Calculated properties

AlInZn₃O₆ (R3m, #160)
functional: HSEsol
calculated E_g^dir: 2.977 eV

GaNaSe₂ (I4̄2d, #122)
functional: PBEsol
calculated E_g^dir: 1.737 eV

W4STe7 (Cm)
functional: r2SCAN
calculated E_g^dir: 0.885 eV

Al4TeSe2S (P3m1), +1.5% shear strain between [1-100] and [0001]
functional: HSEsol
calculated E_g^dir: 2.022 eV

ordered Hf₀.₅Zr₀.₅O₂ (P4̄m2, #115), +2.4% (001) biaxial strain, out-of-plane dimension fixed
functional: mBJ
calculated E_g^dir: 5.160 eV

ordered Ge₀.₅Si₂.₅N₄ (Pm, #6), -1% [010] uniaxial strain
functional: HSE06@PBE
calculated E_g^dir: 5.663 eV

HfZrSiGeTe8, sheet, +2% uniaxial strain along a shortest lattice vector, other dimensions held
functional: HSE06@PBE
calculated E_g^dir: 1.349 eV

ordered Ge₀.₂₅Si₀.₇₅O₂ (Pmmm, #47), +2.4% (001) biaxial strain, out-of-plane dimension fixed
functional: vdW-DF-cx
calculated E_g^dir: 2.728 eV

InAlCdTe₄ (I4̄, #82)
functional: HSE06@PBE
calculated E_g^dir: 2.002 eV

PbCaS₂ (R3̄m, #166)
functional: GW (G₀W₀@PBE)
calculated E_g^dir: 2.451 eV

SiO₂ (C222₁, #20)
functional: PBE0@PBE
calculated E_g^dir: 8.296 eV
observed: SiO2 (P42/mnm): optical gap = 8.75 eV (single crystal, 290 K, optical absorption threshold)

Sn₂Ge₃SiN₈ (Cm, #8)
functional: vdW-DF-cx
calculated E_g^dir: 1.162 eV

SnPbO₂ (P4mm, #99)
functional: GW (G₀W₀@PBE)
calculated E_g^dir: 2.336 eV

InBa₂SbTe₅ (Cmc2₁, #36)
functional: HSE06@PBE
calculated E_g^dir: 1.412 eV

Sc₃Ge₂N₃O₄ (I4̄m2, #119)
functional: HSE06
calculated E_g^dir: 3.345 eV

InAlPAs (Pmm2), +1% uniaxial strain along [001]
functional: AM05
calculated E_g^dir: 1.042 eV